First-principles data

formula & space group & system & functional & remark & result & observed \\
\hline
zinc-blende gallium monoarsenide & - & - & PBEsol & - & lattice constant a 5.683 Å & a = 5.653 Å (zincblende, table headed low temperature) \\
ZrO$_{2}$ in the polar orthorhombic Pca2_1 structure doped with Ge at 6.25% of cation sites and containing uncompensated O vacancies at 3.12% of O sites & - & stress-free, one quasi-random Zr30Ge2O62 cell & LDA & not checked against measurements & lattice constant a 5.221 Å; lattice constant b 5.003 Å; lattice constant c 5.052 Å & - \\
rock-salt AlN doped with 4.17 at.% Gd (cation basis) & - & stress-free, one quasi-random Al46Gd2N48 cell & r2SCAN & not checked against measurements & lattice constant a 4.098 Å & - \\
layered hexagonal AlN co-doped with 16.7 cat% Mg and 16.7 cat% Si, held flat & - & stress-free, one quasi-random Al32Mg8Si8N48 cell & r2SCAN+rVV10 & not checked against measurements & lattice constant a 3.302 Å; lattice constant c 4.143 Å & - \\
ferroelectric Pca21-phase HfO$_{2}$ with uncompensated V_O (3.12% of O sites) & - & (001) film at +2% biaxial strain, Hf32O62 cell & LDA & not checked against measurements & lattice constant a 5.286 Å; lattice constant b 5.073 Å; lattice constant c 4.909 Å & - \\
random fcc Ag$_{0.75}$Mg$_{0.25}$ solid solution & - & - & r2SCAN & - & lattice constant a 4.130 Å; mean Ag-Ag bond length 2.926 Å; mean Ag-Mg bond length 2.894 Å; mean Mg-Mg bond length 3.056 Å & - \\
zinc blende GaN co-doped with 16.7% Mg and 16.7% Zr on the cation sites & - & stress-free, one quasi-random Ga32Mg8Zr8N48 cell & r2SCAN+rVV10 & not checked against measurements & lattice constant a 4.606 Å & - \\
Li/Ta co-substituted wurtzite AlN with cation-site fractions of 4.17% Li and 4.17% Ta & - & stress-free, one quasi-random Al44Li2Ta2N48 cell & LDA & not checked against measurements & lattice constant a 3.113 Å; lattice constant c 4.941 Å & - \\
inverse perovskite PbBa$_{3}$O & - & - & r2SCAN & without dispersion, so weakly bound layers or chains may lie too far apart & lattice constant a 5.490 Å & a = 5.489 Å (single crystal, 295 K, single-crystal X-ray diffraction) \\
Cd$_{2}$Hg & I4/mmm, #139 & - & PBEsol & - & lattice constant a 3.888 Å; lattice constant c 8.627 Å & a = 3.965, c = 8.607 Å (MoSi2 type) \\
w-GaN:B with B at 4.17% of cation sites & - & stress-free, one quasi-random Ga46B2N48 cell & PBEsol & not checked against measurements & lattice constant a 3.156 Å; lattice constant c 5.144 Å & - \\
wurtzite gallium mononitride & - & - & HSE06 (as a correction to r2SCAN forces) & - & lattice constant a 3.184 Å; lattice constant c 5.180 Å & a = 3.19, c = 5.19 Å (wurtzite, 300 K) \\